GFN1-xTB (tight binding) gives B7P3As2Sb2 (R3m, #160) an effective mass of electrons of 0.42 m_e.

PET-OMat-S (machine-learned potential) predicts that V3HfCN3 (P4/mmm) has a volume per atom of 9.8 Å3/atom.

vdW-DF-C09 predicts that CsCuBr3 (I4/mmm, #139) has a theoretical minimum vertical band gap of 0.463 eV.

r²SCAN predicts that NbAl2Co (I4/mmm, #139) (spins alternating (001) planes) has a density of states within about 0.4 eV of the Fermi energy of 0.747 states/eV per atom and a maximum local spin moment of 1.859 Bohr magnetons.

PBEsol+DMFT predicts that MnCoPd2Pt8 (I4mm) has a largest long-lived d-shell local moment in the paramagnetic state of 3.965 Bohr magnetons and a largest instantaneous d-shell magnetic moment of 4.065 Bohr magnetons.

r²SCAN gives rutile VO2 (P42/mnm, #136) a volume per atom of 9.8 Å3/atom. Experimentally, VO2 (P42/mnm) has a volume of 9.77 Å³/atom (diffraction).

DD-RSH-CAM predicts that C11H24Cl6Al2Te2 (P-1, #2) has a theoretical band gap of 7.06 eV.

MS-B86bl gives FeZn2Al3Ga3 (P-62m) a density of states within about 0.2 eV of the Fermi energy of 0.448 states/eV per atom.

LDA predicts that hexagonal Ti3Sn (-0.75% uniaxial strain along [0001]) (remark: doubtful: the average over energy may be far from the value at the Fermi level itself, and can even change the other way) has a density of states within about 0.2 eV of the Fermi energy of 1.122 states/eV per atom.

r²SCAN gives ZnAc2O4 (I4/mmm, #139) (+0.5% biaxial strain in the (001) plane) an effective mass of electrons of 0.50 m_e.

r²SCAN gives Mn3Ga5 (Pmmm) a density of states within about 0.2 eV of the Fermi energy of 0.469 states/eV per atom, an electron spin polarization in an energy window around EF of -11.60 % and a maximum local spin moment of 3.513 Bohr magnetons.

r²SCAN gives PuNi3 (Pm-3m) an average band velocity magnitude at EF of 1.020 10⁵ m/s.

optB88-vdW predicts that PbTiO3 (R-3c, #167) has a strong optical absorption onset E_onset at 10 μm⁻¹ of 2.580 eV, a reflectivity at 589 nm of 29.30 %, a n(589 nm) of 3.360, an extinction coefficient k at 589 nm of 0.041, a n(193 nm) of 2.423 and an extinction coefficient k at 193 nm of 2.141. As measured, PbTiO3 (P4mm) has a refractive index of 2.6977 (at 589 nm).

HSE06 gives FeCo4Pt (P6/mmm, #191) a net magnetization of 1.87 μ_B/atom.

r2SCAN+D3(BJ) predicts that C5H5Br5 (P21/c, #14) (at 8 GPa) has a lowest zone-center optical phonon frequency (negative if imaginary) of 51.10 cm-1.

r²SCAN predicts that Ba2Fe2O5 (P4/mmm, #123) (remark: not the ground state) has a density of states within about 0.2 eV of the Fermi energy of 0.293 states/eV per atom, an electron spin polarization in an energy window around EF of -64.85 % and a maximum local spin moment of 3.797 Bohr magnetons. Experimentally, BaFeO2.5 (monoclinic vacancy-ordered perovskite, P21/c) has an ordered moment of 3.8 μB (for Fe, 300 K, neutron powder diffraction).

r²SCAN gives YLuTi2O6 (P-3m1) (on the lattice of YLuAl2O6) a mean nearest-neighbour (NN) spacing of 1.978 Å and a mean distance between the titanium site and the 5 closest atoms of 1.947 Å.

r²SCAN gives IrAgCu2Ga4 (P3m1, #156) a volume per atom of 15.3 Å3/atom.

r²SCAN predicts that Zr2CoAs2 (P63/mmc, #194) has an enthalpy of formation of -1.04 eV/atom.

PBEsol gives Ti10PdPt (C2/m, #12) a density of states within about 0.4 eV of the Fermi energy of 1.393 states/eV per atom, a polycrystalline shear modulus in the Voigt-Reuss-Hill approximation of 37.15 GPa, an E_Hill of 102.3 GPa, a ν (Hill average) of 0.377, a polycrystalline longitudinal elastic wave velocity vl of 5.266 km/s and a transverse elastic wave velocity in the polycrystal of 2.342 km/s.

r²SCAN gives Ta3Ir2PdGaAlIn (Pm, #6) a volume per atom of 16.2 Å3/atom.

BEEF-vdW gives ZrNb (Pmm2, #25) (on the lattice of TaNb) a theoretical band gap of 0.00 eV.

PBEsol gives Ta2Cr (I4/mmm, #139) (-0.5% uniaxial strain along [110]) a density of states within about 0.2 eV of the Fermi energy of 1.135 states/eV per atom, an average band velocity magnitude at EF of 3.916 10⁵ m/s, a strain energy per atom of 0.036 meV/atom and a longitudinal stress in uniaxial tension (+) or compression (−) of -0.368 GPa.

vdW-DF2 gives PbSn2Se3 (P-3m1, #164) a theoretical band gap of 0.42 eV.

LDA gives TiCr5Ga2 (P-4m2, #115) a theoretical band gap of 0.00 eV.

HISS gives Ru4Cu2NiAl7 (C2/m, #12) a theoretical band gap of 0.00 eV.

r²SCAN gives Hg3Cd5S7Se (P3m1) a volume per atom of 26.1 Å3/atom.

mTASK gives HgMg4O5 (I4/mmm, #139) a density of states within about 0.2 eV of the Fermi energy of 0.035 states/eV per atom.

rVV10 gives CSe2 (P42/mnm, #136) (at 4.5 GPa) (remark: without LO-TO splitting) a highest phonon wavenumber at q = 0 (without LO–TO splitting) of 1242 cm-1.

r²SCAN gives RbTaP2O8 (C2/m, #12) an enthalpy of formation of -2.72 eV/atom.

HSE06 gives MnNbO3 (R-3c, #167) (spins ferromagnetic) a theoretical band gap of 0.00 eV.

LDA predicts that Co2Ag2Cu3 (Cm, #8) has a net magnetization of 0.42 μ_B/atom.